Calculated properties

We ran HSE06 on PtAu5 (space group C2/m) and found that its mean atomic volume is 17.1 A^3/atom.
When Rb2SeCl4IBr (space group I4mm) is calculated with HSE06 (remark: doubtful: it includes the strain energy of another functional's geometry), the alloy formation enthalpy from the I4/mmm parent compounds Rb2SeCl4Br2 and Rb2SeCl4I2 is 3.397 meV/atom.
When Y2Zr2GeSi (space group P4mm) is calculated with PET-OMat-S (machine-learned potential), the bulk modulus K is 77 GPa.
We ran HSE06 on IrRhAl4 (space group C2/m) and found that its mean atomic volume is 13.9 A^3/atom.
When Ir4CuAl3 (space group P4/mmm) is calculated with r2SCAN, the phonon-limited in-plane resistivity ρab at 300 K is 5.792 uOhm cm, the e-ph resistivity at 300 K (I ∥ c) is 12.77 uOhm cm, the electron-phonon mass enhancement parameter λ is 0.248 and the electron mean free path at 300 K is 30.99 nm.
When sphalerite ZnSe is calculated with r2SCAN, the mean atomic volume is 22.7 A^3/atom. In experiments on it, the volume is 22.76 Å³/atom (diffraction).
We ran HISS on BaRuPb2O6 (space group R-3) and found that its mean atomic volume is 15.6 A^3/atom.
When Cs2Rb2BeAsP (space group R3m) is calculated with r2SCAN+D3(BJ)-ATM, the static dielectric constant is 8.2.
When Be2Al2Si2P5N (space group P1) (-3.6% [100] uniaxial strain) is calculated with PBEsol, the computed bandgap energy is 0.47 eV.
When Na2TlNbO4 (space group I-42m) ((001)-plane biaxial strain: -3%, cell clamped out of plane) is calculated with PBEsol (remark: without LO-TO splitting), the top zone-centre optical mode is 810 1/cm.
When HfNi2P2 (space group I4/mmm) is calculated with HSEsol, the computed bandgap energy is 0.00 eV.
We ran LDA on BN (space group F-43m) (+3.6% uniaxial strain along [111]) and found that its mean atomic volume is 5.9 A^3/atom. When unstrained BN (F-43m) is measured, the volume is 5.91 Å³/atom (diffraction).